First-principles data

formula	symmetry	method	resistivity ρ at 300 K [micro-ohm cm]	observed
L21 CuRh₂Sn	-	PBEsol + spin-orbit coupling	5.1	-
B₄La₂Rh₅	No. 69	r2SCAN	47.0	-
BaNi2Ga	R-3m	r2SCAN	24.0	-
rock-salt BiSc	-	r2SCAN	20.0	-
C40 Si₂Ta	-	PBEsol + spin-orbit coupling	33.0	resistivity 46.1 μΩ cm (bulk cast sputtering target)
PdSiSr	No. 198	r2SCAN	29.0	-
B₂Nb₃	No. 127	r2SCAN	8.8	resistivity 45 μΩ cm (300 K)
PtSnY	No. 189	PBEsol + spin-orbit coupling	34.0	-
Hf2Al	I4/mcm	r2SCAN	47.0	-
LaP₂Ru₂	No. 139	r2SCAN	44.0	resistivity 110 μΩ cm (in the basal plane, 300 K, as recorded in the Material Properties Open Database)
CuIr₂La₂	No. 71	PBEsol + spin-orbit coupling	48.0	-
AgMgZn₄	No. 216	r2SCAN	11.0	-
AuBaGeZn₂	No. 107	r2SCAN	23.0	-
AlCu₂Mn Heusler alloy	-	PBEsol	6.4	resistivity 7 μΩ cm (Heusler)
Al₂Au₂Th	No. 129	r2SCAN	19.0	-
LaPd₄Sn₂Y	No. 187	r2SCAN	23.0	-
MgRhY	No. 62	r2SCAN	25.0	-
Ag₂LaMg₅	No. 71	r2SCAN	17.0	-
Ni2ZrAl	Fm-3m	r2SCAN	58.0	-
Zr2Ga3	Fdd2	r2SCAN	40.0	-
CsCl-type FeSi	-	r2SCAN	12.0	-
epsilon-NTi₂	No. 136	r2SCAN	23.0	-
monoclinic Cr₃Se₄	-	PBEsol	63.0	resistivity 1100 μΩ cm (polycrystal, 300 K, van der Pauw)
HfZr2B6	P6/mmm	PBEsol + spin-orbit coupling	5.0	-
AsDyPt	No. 194	r2SCAN	46.0	-
anticotunnite Mg₂Si	-	r2SCAN	59.0	-
GeNi₄Si₃	No. 11	PBEsol	9.9	-
In₂LaNi₂	No. 12	r2SCAN	25.0	-
TiCr2	Fd-3m	r2SCAN	14.0	-
Ca₂CdPt₂	No. 71	PBEsol + spin-orbit coupling	12.0	-
Bi₂Ni	No. 12	PBEsol + spin-orbit coupling	47.0	-
Ag₂MgZn	No. 225	r2SCAN	4.8	-